First-principles data

r2SCAN predicts that PtCu (space group P213, #198) has a ν_VRH of 0.481, an isotropic aggregate V_P of 3.719 km s⁻¹, a polycrystalline transverse sound velocity of 0.716 km s⁻¹ and an elastic-constant Debye temperature T_D of 101.6 K. As measured, PtCu (R-3m) has a Debye temperature of 314 K (from the low-temperature heat capacity, on a sample with 50.44 at.% Pt). PBEsol gives ScMnGa (space group P4/nmm, #129) a second-order elastic constant C44 of 46.32 GPa and a ν_VRH of 0.329. PBEsol predicts that Co2Pd2Ni3 (space group C2/m, #12) has a mass density of 10.26 g cm⁻³, an average nearest-neighbor distance ⟨d_NN⟩ of 2.493 angstrom, an a-axis length of 8.093 angstrom, a length of lattice vector b of 3.564 angstrom, a c of 5.758 angstrom and a β (conventional cell) of 99.10 degrees. PET-OMat-S (machine-learned potential) predicts that Au3Te6BrCl2 (space group P1) has a volume of 31 Å³/atom. LDA predicts that Ga2BPAs2 (space group Imm2, #44) ((001) biaxial strain, ε_∥ = +3%, ε_⊥ = 0) has a m_e* of 0.29 m_e. r²SCAN+SOC predicts that TiAuAl (space group P63/mmc, #194) has a N(E) within ~0.2 eV of E_F of 0.851 states/eV per atom. MACE-MPA-0 (machine-learned potential) predicts that Y6RuO12 (space group R-3, #148) has a modulus of rigidity (Hill average) of 60.71 GPa, an E_Hill of 158.7 GPa, a second-order elastic constant C11 of 214.0 GPa, a second-order elastic constant C12 of 110.6 GPa, a second-order elastic constant C13 of 87.14 GPa and a second-order elastic constant C33 of 233.6 GPa. HISS predicts that HfN (space group P63/mmc, #194) (uniaxially strained by -2.25% along [0001], zero transverse strain) has a N(E) within ~0.2 eV of E_F of 0.176 states/eV per atom, an energy relative to the unstrained structure of 12.02 meV atom⁻¹ and a σ_uniaxial (tensile > 0) of -15.33 GPa. SevenNet-l3i5 (machine-learned potential) gives UIr6Ge6 (space group P6/mmm, #191) (remark: not the ground state) a volume of 16 Å³/atom. TASK predicts that CuGaSi2O6 (space group R3, #146) (P = 20 GPa) has a calculated smallest direct gap of 2.435 eV. vdW-DF-cx predicts that alpha-Zn2V2O7 (P = 4.5 GPa) has a calculated energy gap of 2.0 eV. SevenNet-l3i5 (machine-learned potential) predicts that V6CrFe (space group Cmmm, #65) (P = 5 GPa) has a volume of 12 Å³/atom. HSE06 gives K2SeF2Cl4 (space group I4/mmm, #139) a volume of 25 Å³/atom. HSE06 gives VSn3Se8 (space group P2/m, #10) a calculated energy gap of 0.0 eV. PBEsol gives TaO3 (space group Pm-3m, #221) a volume of 15 Å³/atom. PET-OMat-S (machine-learned potential) gives Hf2S (space group P63/mmc, #194) (under +1.5% shear between [0001] and [11-20]) an energy relative to the unstrained structure of 1.335 meV atom⁻¹ and a shear component of the stress tensor of 1.416 GPa.